DFT results

| crystal | symmetry | system | method | result | measured |
|---|---|---|---|---|---|
| Sc4Sb3Se | Cmmm | - | Eliashberg theory (on r2SCAN's linear response, with PBEsol's spin-orbit correction) | linear specific heat coefficient γ_el (r2SCAN, incl. any SOC correction) 6.62 mJ/(mol K²); anisotropic Eliashberg T_c (r2SCAN, with any spin-orbit correction) 0.0 K; electron-phonon coupling parameter λ_el-ph 0.19; T_c (isotropic Migdal–Eliashberg) 0.0 K; product λ⟨ω²⟩ of EPC constant and mean square phonon frequency in r2SCAN, with any SOC correction 84 meV²; ω_log (r2SCAN, with any SOC correction) 18.7 meV | - |
| orthorhombic Ag3Sn | - | - | r²SCAN | volume per atom 19 Å³/atom | volume = 18.49 Å³/atom (diffraction) |
| PrZnGa3 | I4mm | - | phonons alone in r2SCAN, at 300 K | conduction-electron mean free path at room temperature calculated with r2SCAN plus any correction for spin-orbit interaction 12.2 nm; r2SCAN electron-phonon resistivity at room temperature, SOC-corrected where applicable 22.05 μΩ-cm | - |
| natrotantite (Na2Ta4O11) | - | - | r2SCANh | static dielectric constant ε_0 52 | - |
| Ag2In | P42/mnm | - | r2SCAN, with independent particles | k (film, λ = 365 nm) 2.96; real part of the film's complex refractive index at 365 nm 0.78 | - |
| La3NS3 | Pnma | - | r²SCAN | bulk modulus K 54 GPa | - |
| MgZn2BeO4 | Pmn21 | (2 1 0) face | r²SCAN | specific surface energy 1.2 J m⁻² | - |
| AgUF6 | P42/mcm | - | r2SCAN+U | shear modulus G 5 GPa; modulus of elasticity in tension 16 GPa | - |
| Ca3Al2As4 | C2/c | - | r²SCAN | calculated density 3.61 g/cc; energy above the lowest-energy combination of other phases -23 meV/atom; cohesive energy (E_coh) 3.92 eV/atom | density = 3.71 g/cm³ (X-ray density, X-ray diffraction) |
| InAl3As4 | P-43m | - | HSE06 | lattice thermal conductivity along the a axis at room temperature from the Boltzmann transport equation with HSE06 31.37 W/(m K); phononic thermal conductivity κ_ph parallel to the crystallographic b axis at room temperature from the BTE at the HSE06 level 31.37 W/(m K); lattice thermal conductivity along the c axis at room temperature (BTE, HSE06) 31.37 W/(m K); phonon mean free path at which the normalized cumulative κ_L reaches 0.5 (BTE with HSE06, T = 300 K) 291.6 nm; direction-averaged LTC in the isotopically pure limit at room temperature (phonon BTE at the HSE06 level) 31.46 W/(m K); relative weight of the four-phonon channel in the scattering of phonons that carry heat, from HSE06-based Boltzmann transport at room temperature 12.2 % | - |
| Cs2AgCd | Cmcm | - | r²SCAN | volume per atom 55 Å³/atom | - |
| TiTa3B4 | Cm | - | r2SCAN, intrinsic part, bands filled at 300 K | r2SCAN SHC -648 ħ/e S/cm; r2SCAN spin Hall conductivity with spin polarization parallel to the spin current 187 ħ/e S/cm | - |